Computed values

1. 4H-ZnS, started as P63mc (form 2): RPBE (remark: doubtful: it includes the strain energy of another functional's geometry) formation energy from the elements -0.75 eV per atom [experimental value: ZnS (phase not stated): formation enthalpy = -202.9 kJ/mol (298 K)]
2. Hg$_{3}$SSe$_{2}$ (I-4m2): GGA-PBEsol crystallographic density D$_{x}$ 7.877 g/cm^3, average nearest-neighbor distance 2.610 Å, unit-cell parameter a 4.289 Å, unit-cell edge length c 18.14 Å, mean distance d$_{avg}$ of the 4 nearest atoms from the Hg site 2.625 Å
3. Cu$_{2}$PBr (P-6m2): MACE-MPA-0 (machine-learned potential) (remark: doubtful: it includes the strain energy of another functional's geometry) formation energy from the elements 0.09 eV per atom
4. CoRu$_{5}$Mo$_{2}$ (Amm2), +2% biaxial strain in the (010) plane: LAK average DOS within approximately ±0.2 eV of the Fermi level 0.822 states/eV per atom, E$_{strain}$ 18.26 meV per atom, mean in-plane stress (negative in compression) 10.23 GPa
5. Co (Fm-3m), spins ferromagnetic: PW91 average DOS within approximately ±0.4 eV of the Fermi level 1.138 states/eV per atom, spin polarization around the Fermi energy -67.66 %, max. atomic spin moment m$_{s}$ 1.727 Bohr magnetons, Drude ħω_p (rms average over x, y and z) 7.454 eV, ρ$_{0λ}$ averaged over transport directions 4.570 10⁻¹⁶ Ω m² [experimental value: Co (P63/mmc): plasma energy = 3.97 eV (Drude fit by eye to infrared optical constants), product of resistivity and mean free path = 12.2 10⁻¹⁶ Ω m² (film, by Fuchs' model, Fuchs-Sondheimer fit of resistivity against thickness); Co (cubic close-packed (fcc), nanocrystalline, Fm-3m): ordered moment = 1.8 μB (film, 21.6 nm, for Co, 300 K, SQUID magnetometry)]
6. ordered ZnS$_{0.5}$Se$_{0.5}$ (P3m1), +1.5% uniaxial strain along [11-20]: r²SCAN mean transverse strain ε$_{trans}$ -0.437 %
7. CuNi$_{2}$Co$_{2}$ (R3m), +0.75% biaxial strain in the (0001) plane: DFT-LDA total magnetic moment per atom 0.86 μB per atom
8. HfMoN2 (P-6m2), -2% uniaxial strain along [1-100]: GGA-PBE mean transverse strain ε$_{trans}$ 0.473 %
9. high quartz (SiO$_{2}$), +2.4% biaxial strain in the (10-10) plane, other dimensions held: GGA-PBEsol calculated smallest direct gap 5.437 eV [experimental value: unstrained SiO2 (P42/mnm): optical gap = 8.75 eV (single crystal, 290 K, optical absorption threshold)]
10. TiNb2TaO8 (Pm), +3.6% biaxial strain in the (010) plane: GGA-PBE unit-cell parameter a 5.036 Å, b-axis lattice constant 2.914 Å, unit-cell edge length c 10.10 Å, crystallographic density D$_{x}$ 6.082 g/cm^3, average nearest-neighbor distance 1.982 Å, shortest O–neighbor distance in the first coordination shell 1.905 Å
11. Ta$_{2}$MgO$_{6}$ (P4$_{2}$/mnm), +2.4% uniaxial strain along [001]: PET-MAD-S 1.6 (machine-learned potential) E$_{strain}$ 6.045 meV per atom, longitudinal stress in uniaxial tension (+) or compression (−) 7.136 GPa
12. ordered Sn$_{0.25}$Ge$_{0.75}$Se (Pm): DFT-LDA (remark: doubtful: it includes the strain energy of another functional's geometry) formation energy from the elements -0.25 eV per atom
13. RuRh (C2/m), -0.8% biaxial strain in the (100) plane: GGA-PBE unit-cell parameter a 8.987 Å, b-axis lattice constant 2.670 Å, unit-cell edge length c 4.645 Å, crystallographic density D$_{x}$ 12.33 g/cm^3, average nearest-neighbor distance 2.658 Å, shortest Ru–neighbor distance in the first coordination shell 2.658 Å
14. MnMgO$_{3}$ (I4/mcm): PET-OMat-S (machine-learned potential) (remark: without LO-TO splitting) top zone-centre optical mode 790 cm^-1
15. Pb$_{3}$SnSe$_{2}$Te$_{2}$ (C2/m): GGA-PBEsol calculated smallest direct gap 0.165 eV
16. ordered Si$_{0.5}$Sn$_{0.5}$ (Fmmm), -3.6% biaxial strain in the (010) plane: GFN1-xTB (tight binding) (remark: doubtful: it relaxed to a cell whose proportions differ from the given one's by over 8%; without LO-TO splitting) top zone-centre optical mode 531 cm^-1
17. rock salt YS (Fm-3m): GGA-PBEsol cell volume per atom 20.3 Å3/atom [experimental value: volume = 20.65 Å³/atom (diffraction)]
18. MgGeO$_{2}$ (P4/nmm): rev-vdW-DF2 (remark: without LO-TO splitting) top zone-centre optical mode 728 cm^-1
19. Hf$_{2}$SrSnO$_{6}$ (P4/mmm): MACE-MPA-0 (machine-learned potential) (remark: without LO-TO splitting) top zone-centre optical mode 768 cm^-1
20. InSbSe$_{2}$Te (R3m), on the lattice of BiSbSe2Te: PBE+D3(BJ) minimum optical phonon frequency ω$_{min}$ at the Γ point (imaginary modes negative) 37.70 cm^-1
21. indium aluminum gallium oxide (In2AlGaO6) (R3), sheared by +0.75% between the [1-100] and [0001] axes: GGA-PBEsol electron effective mass 0.23 m_0
22. BN, sheet: GGA-PBE unit-cell parameter a 2.511 Å, average nearest-neighbor distance 1.450 Å, geometric thickness (center to center of the outermost atoms) 0.000 Å
23. LiCoOSe (R3m), at 3 GPa: GGA-PBEsol electron effective mass 1.84 m_0
24. PtTaSi (F-43m): MS2 cell volume per atom 17.5 Å3/atom